Computed values

Q: What does DFT-PBE give for cubic LaFeO3 (Pm-3m) (at 5 GPa) (remark: doubtful)?
A: The net moment is 0.5 μB per atom.
In the lab, LaFeO3 (orthorhombic perovskite, Pnma) at ambient pressure shows a saturation moment per atom of 0.0088 μB (single crystal, in a saturating field, weak ferromagnetic moment of canted antiferromagnet, bulk).

Q: What does DFT-r2SCAN give for ordered Sn0.5Si0.5O2 (No. 109) (ε_biax = -1.2% in the (001) plane)?
A: The lattice constant a is 6.295 Å, the lattice constant c is 5.940 Å, the density is 5.949 g/cm³, the mean distance to the nearest neighbour is 1.804 Å, the shortest distance from Sn to its first shell of neighbours is 1.979 Å and the longest distance from Sn to its first shell of neighbours is 2.051 Å.

Task: estimate the DFT-PBEsol result for Cr1 Mn1 Si2 (No. 31).
Answer: net moment 0.3 μB per atom

Task: estimate the MACE-MPA-0 (machine-learned potential) result for Ag4CuNiGe2 (Pmm2).
Answer: energy of formation 0.1 eV per atom

Q: What does DFT-r2SCAN give for L12 LaPd3 (No. 221)?
A: The volume is 19 Å³ per atom.
Experiment gives it a volume of 18.85 Å³/atom (diffraction).

Task: estimate the DFT-PBE result for an atomically thin sheet of As1 N2 Sb1 (in-plane εxx = εyy = +2.25%).
Answer: electron affinity 3.1 eV

Task: estimate the MACE-MPA-0 (machine-learned potential) result for body-centered cubic V.
Answer: bulk modulus 185 GPa
In experiments on it, the bulk modulus is 161.9 GPa (isothermal).

Q: What does DFT-r2SCAN give for SiO2 (C2/c) (-2.25% uniaxial strain along [100])?
A: The lattice constant a is 8.732 Å, the lattice constant b is 4.900 Å, the lattice constant c is 8.804 Å, the density is 2.289 g/cm³, the mean distance to the nearest neighbour is 1.607 Å and the shortest distance from O to its first shell of neighbours is 1.602 Å.
When unstrained SiO2 (amorphous, fused quartz glass) is measured, the density is 2.2 g/cm³ (293 K).

Q: What does DFT-PBE give for half-Heusler LiAuSb?
A: The volume is 22 Å³ per atom.

Task: estimate the DFT-PBE result for ordered Ge2.5Si0.5N4 (No. 82) (sheared by +2.25% between the [100] and [001] axes) (remark: without LO-TO splitting).
Answer: top optical phonon 847 cm⁻¹

Task: estimate the PBE+D3(BJ) result for Mo1 Re1 S2 Se2 (No. 156).
Answer: volume 18 Å³ per atom

Task: estimate the DFT-PBEsol result for MgAlCH (No. 123) (uniaxially strained by +0.75% along [110]).
Answer: theoretical band gap 0.0 eV

Task: estimate the PBEsol+D3 result for MgSnO2 (P4mm) (remark: doubtful: it includes the strain energy of another functional's geometry).
Answer: energy of formation -1.8 eV per atom

Task: estimate the RPBE result for ZrTaSi2 (P21/m).
Answer: theoretical band gap 0.0 eV

Q: What does DFT-PBE give for Pb1 S1 Se1 Zn1 (No. 156) (fixed PbCdSSe cell)?
A: The theoretical smallest direct gap is 1.395 eV.

Q: What does SevenNet-0 (machine-learned potential) give for rocksalt ScSb (uniaxially strained by -2% along [001])?
A: The lowest optical phonon at the zone centre (negative if imaginary) is 132.3 cm⁻¹.

Task: estimate the DFT (LDA) result for Na2Al2SiAs (P4mm) (remark: doubtful).
Answer: density of states within about 0.2 eV of the Fermi level 0.289 states/eV per atom

Q: What does revPBE give for Ca1 Sb2 Sn2 (No. 139) (external pressure of 4 GPa)?
A: The density of states within about 0.2 eV of the Fermi level is 0.455 states/eV per atom.

Task: estimate the DFT-PBEsol result for Hf8C3N3 (C2/m) (-1% biaxial strain in the (001) plane).
Answer: density of states within about 0.4 eV of the Fermi level 0.432 states/eV per atom, energy relative to the unstrained cell 3.671 meV/atom and mean in-plane stress, positive in tension -4.376 GPa

Q: What does DFT-PBEsol give for Cd1 Cu3 S4 (No. 99)?
A: The density of states within about 0.2 eV of the Fermi level is 0.341 states/eV per atom.

Task: estimate the DFT-r2SCAN result for In4NPAs2 (R3m).
Answer: energy of formation -0.1 eV per atom

Q: What does DFT-PBE give for In4GaPAs4 (I4mm) (-4.5% uniaxial strain along [100], other dimensions held)?
A: The density of states within about 0.2 eV of the Fermi level is 0.511 states/eV per atom, the energy relative to the unstrained cell is 17.00 meV/atom and the uniaxial stress, positive in tension is -5.416 GPa.

Task: estimate the DFT-r2SCAN result for Ga1 In2 N5 Sc2 (No. 160) (uniaxially strained by +3% along [0001]).
Answer: hole mass (harmonic mean over directions) 0.475 m_e

Task: estimate the DFT-PBEsol result for Ca2 O6 Sn1 Ti1 (No. 25).
Answer: lattice constant a 3.919 Å, lattice constant b 7.800 Å, lattice constant c 4.102 Å, density 4.538 g/cm³, mean distance to the nearest neighbour 2.012 Å and shortest distance from O to its first shell of neighbours 1.790 Å